crystal; symmetry; case; measured; theory; remark; result
Ti4MnBi2; I4/mcm; -; -; r2SCAN + SOC; -; "orbital contribution to the Bi magnetic moment with spins oriented along the c axis 0.011 μ_B; orbital moment of Mn for a-axis magnetisation 0.010 μ_B; orbital moment of Bi for a-axis magnetisation 0.015 μ_B"
niobium(110) coating on lanthanum gallate (010); -; -; -; r2SCAN+rVV10; the interface didn't stay intact; interface spacing 1.04 Å
orthorhombic intermetallic Nb₆Cr₅Mn; Immm; -; -; r2SCAN; -; "Curie transition temperature 418 K; energy span of the magnon dispersion 594 meV"
orthorhombic intermetallic ScFeGa; Imma; -; -; r2SCAN + SOC; -; "orbital moment μL of Fe for b-axis magnetisation 0.057 μ_B; orbital contribution to the Fe magnetic moment with spins oriented along the c axis 0.052 μ_B"
Ga₀.₀₅₄B₀.₉₄₆N; P6₃/mmc; chemically disordered alloy; -; r2SCAN+rVV10; The cell didn't keep the structure that is given, since its layers have bonded to each other (one Ga-N contact between them has closed from 3.33 to 2.06 Å), so its values are those of a distorted form; "mixing enthalpy ΔH_mix 58.5 meV/atom; regular-solution interaction parameter 2.307 eV per shared site; ρ 2.53 g/cm3; excess volume over the linear Vegard interpolation between end members 2.1 %"
tetragonal Sr₂NiO₃Cl; P4/nmm; -; -; r2SCAN; -; "stiffness constant D in the magnon dispersion E = Dq² 184 meV Å²; exchange stiffness 0.68 pJ/m"
orthorhombic Cr₂ZrSbO₈; Cmmm; -; -; r2SCAN; -; "Curie transition temperature 241 K; TMF 383 K; Curie–Weiss temperature 383 K; energy span of the magnon dispersion 139 meV; stiffness constant D in the magnon dispersion E = Dq² 193 meV Å²; exchange stiffness 2.9 pJ/m"
In0.25Ga0.75P/In0.4375Al0.5Ga0.0625P on In0.25Ga0.75P(001); -; -; -; HSE06 + SOC; -; conduction band offset ΔEc (positive if lower in In₀.₂₅Ga₀.₇₅P) -0.341 eV
rhombohedral Bi₂Se₃; R3̄m; -; volume 28.38 Å³/atom (diffraction); PBE0; -; mean atomic volume 31 Å³/atom
monoclinic mercury cadmium chloride (HgCd₅Cl₁₂); C2/m; -; -; r2SCAN+rVV10; -; "principal EFG component Vzz at the Hg site 4.28 ×10²¹ V/m²; Hg quadrupolar asymmetry parameter ηQ 0.02; abs(CQ) for Hg 40.1 MHz; highest zero-field quadrupole resonance frequency of the Hg nuclei 20.0 MHz"
Sr2Au2Zn; Immm; 197Au Mössbauer spectrum; -; r2SCAN; -; "quadrupolar splitting for Au 2.37 mm/s; principal EFG component Vzz at the Au site 22.4 ×10²¹ V/m²; Au quadrupolar asymmetry parameter ηQ 0.01"
rhombohedral palladium gold germanide (Pd₂AuGe₄); R3̄m; recoil-free γ-ray resonance absorption by gold-197; -; r2SCAN; -; "quadrupolar splitting for Au -1.78 mm/s; principal EFG component Vzz at the Au site -16.7 ×10²¹ V/m²; Au quadrupolar asymmetry parameter ηQ 0.00"